{"compound": "rhombohedral FeAlO3", "space_group": "R-3", "method": "r2SCAN meta-GGA", "modulus of elasticity in shear [GPa]": 112, "Young's modulus of elasticity [GPa]": 288}
{"compound": "tetragonal CaCo2As2", "space_group": "I4/mmm", "experimental value": "ordered moment 0.37 μB (for Co, 10 K, saturation magnetisation)", "method": "r2SCAN meta-GGA", "maximum local magnetic moment [Bohr magnetons]": 0.86, "μ0M [T]": 0.24, "spin polarization ratio at the Fermi energy (absolute value) [%]": 16, "energy by which FM order is favored over the best competing order [meV per magnetic atom]": 9}
{"compound": "orthorhombic Ag2O3", "space_group": "Fdd2", "method": "HSE06 hybrid DFT", "largest principal value of the lattice thermal conductivity tensor at 300 K (HSE06, phonon BTE) [W/m·K]": 42.55, "HSE06 isotope effect P = κ_pure/κ_nat − 1 on the lattice thermal conductivity at 300 K [%]": 2.2}
{"compound": "hexagonal Sr2Ga3Al", "space_group": "P-6m2", "method": "r2SCAN meta-GGA", "incompressibility [GPa]": 46}
{"compound": "orthorhombic Pr2Ga2Ge", "space_group": "Immm", "method": "r2SCAN meta-GGA", "incompressibility [GPa]": 66}
{"compound": "La2O2(SO4)", "space_group": "C2/c", "method": "r2SCAN meta-GGA", "remark": "with a line 98% as strong at 1097 cm⁻¹", "frequency of the strongest IR mode between 770 and 1250 cm⁻¹ [1/cm]": 1156}
{"compound": "monoclinic V8AlC4", "space_group": "C2/m", "method": "r2SCAN meta-GGA", "mass density [g/cm³]": 5.51, "decomposition energy (negative if stable) [meV atom⁻¹]": 43, "cohesive energy per atom [eV atom⁻¹]": 6.03, "density of states at the Fermi level [per eV per atom]": 0.67}
{"compound": "hexagonal PtSn (21-30) surface", "method": "r2SCAN meta-GGA", "E_vac − EF [eV]": 4.64}
{"compound": "Al2SbSe4", "space_group": "P4/nnc", "method": "perturbation theory (r²SCAN)", "ε∞ (AMSET input)": 7.4}
{"compound": "Sc2Zn15Al2", "space_group": "R-3m", "method": "r2SCAN meta-GGA", "atomic volume [Å^3/atom]": 15.1}
{"compound": "AlSiS", "space_group": "R-3m", "method": "HSE06+D3", "isotropic average of κl at 300 K in the absence of isotopic disorder (HSE06 Boltzmann transport calculation) [W/m·K]": 29.14}
{"compound": "orthorhombic Mg3CdSe4", "space_group": "Pmn21", "method": "r2SCAN meta-GGA", "formation energy from the elements [eV atom⁻¹]": -1.29}
{"compound": "orthorhombic Co3Pt5", "space_group": "Cmmm", "method": "r2SCAN meta-GGA", "atomic volume [Å^3/atom]": 14.0}
{"compound": "hexagonal YCdTl", "space_group": "P-62m", "system": "no spin", "method": "r2SCAN meta-GGA", "formation energy from the elements [eV atom⁻¹]": -0.42}
{"compound": "tetragonal CaAgGa6", "space_group": "P4/mmm", "method": "r2SCAN meta-GGA", "net magnetization [μ_B/atom]": 0.00}
{"compound": "monoclinic SrCdGa", "space_group": "C2/m", "method": "r2SCAN meta-GGA", "Drude plasma frequency calculated with r2SCAN [eV]": 3.72, "r2SCAN resistivity of a square wire of width 8 nm at 300 K [uOhm cm]": 53.0, "electrical resistivity due to phonon scattering at 77 K, calculated with Ziman's formula and the r2SCAN functional [uOhm cm]": 7.69, "τ_Drude(300 K) [fs]": 9.32, "phonon-limited (1/ρ)(dρ/dT) at T = 300 K from r2SCAN [% per K]": 0.346, "resistivity anisotropy ρ_max/ρ_min (r2SCAN)": 2.11}
{"compound": "CdZnTe2", "space_group": "P-4m2", "system": "temperature: 300", "experimental value": "Cd0.5Zn0.5Te (alloy, F-43m): thermal conductivity 2.473 W/(m K) (295 K, photopyroelectric diffusivity and effusivity)", "method": "HSE06 hybrid DFT", "largest principal value of the lattice thermal conductivity tensor at 300 K (HSE06, phonon BTE) [W/m·K]": 6.77, "isotropic average of κl at 300 K in the absence of isotopic disorder (HSE06 Boltzmann transport calculation) [W/m·K]": 6.62, "τ_4ph⁻¹/τ_tot⁻¹ for heat-carrying phonons at T = 300 K (HSE06, Boltzmann equation) [%]": 20.0, "phonon mean free path at which the normalized cumulative κL reaches 0.5 (BTE with HSE06, T = 300 K) [nm]": 109.1, "HSE06 lattice thermal conductivity in the a direction at 300 K from the phonon BTE [W/m·K]": 6.77, "bb component of the lattice thermal conductivity tensor at 300 K (BTE with HSE06 force constants) [W/m·K]": 6.77}
{"compound": "CuMn2O4", "space_group": "P4332", "system": "temperature: 300", "method": "r²SCAN+U", "remark": "without scattering by spins", "phonon thermal conductivity κph in the direction where it is highest, from the Boltzmann equation with r2SCAN+U at 300 K [W/m·K]": 5.43, "orientation-averaged κph at 300 K with all elements monoisotopic (Boltzmann transport, r2SCAN with a Hubbard U correction) [W/m·K]": 5.44, "r2SCAN+U phonon thermal conductivity in the a direction at 300 K from Boltzmann transport theory [W/m·K]": 5.43, "lattice contribution to the thermal conductivity along b at 300 K (Peierls–Boltzmann equation, r2SCAN with a Hubbard U correction) [W/m·K]": 5.43, "κph ∥ c (300 K, BTE, r2SCAN with Hubbard U) [W/m·K]": 5.43}
{"compound": "tetragonal Ca2MnO4", "space_group": "I41/acd", "experimental value": "Ca2MnO4 (K2NiF4 type, I4/mmm): density 4.067 g/cm³ (powder, 298 K, from measured lattice constants, X-ray density)", "method": "r2SCAN meta-GGA", "mass density [g/cm³]": 4.12, "decomposition energy (negative if stable) [meV atom⁻¹]": -14, "cohesive energy per atom [eV atom⁻¹]": 5.50}
{"compound": "monoclinic CuAlTeS", "space_group": "Cc", "method": "r²SCANh", "formation energy from the elements [eV atom⁻¹]": -0.71}
{"compound": "tetragonal Mg4ZrPd15 (1 1 5) surface", "space_group": "P4/mmm", "method": "r2SCAN meta-GGA", "E_vac − EF [eV]": 4.53}
{"compound": "rhombohedral Nb2VC2 (01-18) surface", "space_group": "R3m", "method": "r2SCAN meta-GGA", "surface energy σ [J/m²]": 2.27}
{"compound": "monoclinic Ti9SnO20", "space_group": "C2/m", "method": "r2SCAN meta-GGA", "mass density [g/cm³]": 4.54, "decomposition energy (negative if stable) [meV atom⁻¹]": 23, "cohesive energy per atom [eV atom⁻¹]": 6.57}
{"compound": "Zr4Co4Ge7", "space_group": "I4/mmm", "method": "r2SCAN meta-GGA", "mass density [g/cm³]": 8.11, "decomposition energy (negative if stable) [meV atom⁻¹]": -1, "cohesive energy per atom [eV atom⁻¹]": 5.15, "density of states at the Fermi level [per eV per atom]": 0.44}